We ran PBEsol on Ir₂NiCuAl₄ in No. 65 and found that its cell volume per atom is 12.9 Å^3/atom. We ran PBEsol on kesterite Cu₂ZnSnSe₄ in No. 82 (+2% equibiaxial strain in (001)) and found that its cell volume per atom is 23.3 Å^3/atom. Experiment gives unstrained Cu2ZnSnSe4 (I-42m) a volume of 22.93 Å³/atom (diffraction). When Al₄Te₂SeS in No. 156 is calculated with PBE+D3(BJ), the cell volume per atom is 26.5 Å^3/atom. When Li₂F in No. 164 is calculated with PBE, the cell volume per atom is 12.3 Å^3/atom. When cubic perovskite PbGeO₃ (-1% [001] uniaxial strain) is calculated with vdW-DF-cx, the cell volume per atom is 11.7 Å^3/atom. When unstrained PbGeO3 (R-3) is measured, the volume is 17.08 Å³/atom (293 K, diffraction). When Nb5N6 in P63/mcm (-0.8% biaxial strain in the (10-10) plane) is calculated with MACE-MPA-0 (machine-learned potential), the cell volume per atom is 11.2 Å^3/atom. Measurements on unstrained Nb5N6 (P63/mcm) find a volume of 11.02 Å³/atom (diffraction). When CdZn₂Te₃ in No. 20 (+1.5% equibiaxial strain in (100)) is calculated with bond-order (force field), the cell volume per atom is 29.8 Å^3/atom. We ran LDA on cuprite (Cu₂O) and found that its cell volume per atom is 12.2 Å^3/atom. As measured, it has a volume of 12.97 Å³/atom (diffraction). When orthorhombic TiNiSi in Pnma is calculated with MACE-MPA-0 (machine-learned potential), the cell volume per atom is 13.3 Å^3/atom. Experiment gives it a volume of 13.19 Å³/atom (diffraction). We ran CHGNet 0.3.0 (machine-learned potential) on HfSiS in No. 129 (6 GPa) and found that its cell volume per atom is 16.2 Å^3/atom. When HfSiS (P4/nmm) at ambient pressure is measured, the volume is 16.52 Å³/atom (diffraction). We ran PBE on ordered Si₀.₅Ge₀.₅ in No. 160 (+0.5% equibiaxial strain in (0001)) and found that its cell volume per atom is 22.3 Å^3/atom. We ran PBE+U on Li2CoC2O6 in Fdd2 and found that its cell volume per atom is 11.4 Å^3/atom. When Cu₅In₄Sn in No. 8 is calculated with PBEsol, the cell volume per atom is 17.6 Å^3/atom. We ran PBEsol on C14 YOs₂ in No. 194 and found that its cell volume per atom is 17.5 Å^3/atom. When AgMg₂GaSe₄ in No. 31 (+3.6% equibiaxial strain in (010)) is calculated with r2SCAN, the cell volume per atom is 26.5 Å^3/atom. We ran CHGNet 0.3.0 (machine-learned potential) on ordered PtGe₀.₂₅Si₀.₇₅ in No. 6 (remark: doubtful: it relaxed to a cell whose proportions differ from the given one's by over 8%) and found that its cell volume per atom is 16.3 Å^3/atom. We ran optB88-vdW+U on Pb2Zn2SeSTe2 in P3m1 and found that its cell volume per atom is 33.2 Å^3/atom. When MnIrGa₂ in No. 123 is calculated with PBEsol, the cell volume per atom is 13.4 Å^3/atom. When zinc-blende CdTe in F-43m (at 1 GPa) is calculated with Stillinger-Weber (force field), the cell volume per atom is 33.3 Å^3/atom. Measurements on CdTe (F-43m) at ambient pressure find a volume of 34.01 Å³/atom (diffraction). We ran PET-OMat-S (machine-learned potential) on KLiH2S2 in P-4m2 (at 8 GPa) and found that its cell volume per atom is 15.0 Å^3/atom. When BaSrZrPbO₆ in No. 47 is calculated with PBEsol, the cell volume per atom is 14.9 Å^3/atom. When InGa3PAs3 in Pmm2 is calculated with PET-OMAD-S+D3(BJ) (machine-learned potential), the cell volume per atom is 22.6 Å^3/atom. When Cs₆FeZnCl₁₀ in No. 121 is calculated with PBEsol, the cell volume per atom is 33.2 Å^3/atom. When ZrSnS₄ in No. 65 is calculated with PBE, the cell volume per atom is 23.9 Å^3/atom. When NiAgIn₄ in No. 97 (+0.5% equibiaxial strain in (001)) is calculated with PBE, the cell volume per atom is 21.2 Å^3/atom. When ScAlO₃ in No. 148 (R3-ordered, unlike-pair fraction 64%) is calculated with rigid-ion Morse (force field), the cell volume per atom is 10.0 Å^3/atom. When ScAlO3 (Pnma) is measured, the volume is 9.30 Å³/atom (293 K, diffraction). We ran revPBE+D3 on Sr₂CaO₃ in No. 164 and found that its cell volume per atom is 16.2 Å^3/atom. When B1 YSe is calculated with r2SCAN, the cell volume per atom is 23.9 Å^3/atom. Experimentally, it has a volume of 23.76 Å³/atom (diffraction). We ran PET-MAD-S 1.6 (machine-learned potential) on HfWO₄ in No. 4 and found that its cell volume per atom is 10.9 Å^3/atom. We ran vdW-DF-C09 on ordered Zr₁.₅Ti₁.₅Hg in No. 155 (+2% equibiaxial strain in (101̄0)) and found that its cell volume per atom is 19.3 Å^3/atom. We ran PBE on rock-salt ScN and found that its cell volume per atom is 11.5 Å^3/atom. In the lab, it shows a volume of 11.39 Å³/atom (diffraction). When Ge in No. 96 is calculated with vdW-DF-cx, the cell volume per atom is 21.4 Å^3/atom. In the lab, Ge (P43212) shows a volume of 20.45 Å³/atom (diffraction).